1. SnSi11 (Cm, #8): GGA-PBEsol ΔEf 0.05 eV per atom
2. PbCd4Se5 (Imm2, #44), (100) surface, 8.9 Å film: optB88-vdW (remark: doubtful: it includes the strain energy of another functional's geometry) surface energy γ 0.36 J/m^2
3. moganite (SiO2) (C2/c): GGA-PBEsol cell volume per atom 13.0 Å3/atom [experiment: volume 12.67 Å³/atom (298 K, diffraction)]
4. rhombohedral tungsten disulphide, two-dimensional structure, 3 layers: DFT-LDA harmonic average of the effective mass of holes over crystal directions 0.622 m0
5. ScNbS2Se2 (C2/m, #12): vdW-DF-C09 (remark: doubtful: it includes the strain energy of another functional's geometry) ΔEf -1.35 eV per atom
6. Hf2ZrS4Te2 (C2/m, #12), two-dimensional structure, 1 layer: HSE06@PBE E_vac − E_CBM 4.60 eV
7. indium (In), (001)-oriented film, about 9 Å thick, with Au for the outermost In: GGA-PBEsol (remark: doubtful) D(E) averaged from about 0.2 eV below to about 0.2 eV above EF 0.332 states/eV per atom
8. Pb3Zr2TiO9 (P3m1): GGA-PBEsol calculated band gap Eg 2.78 eV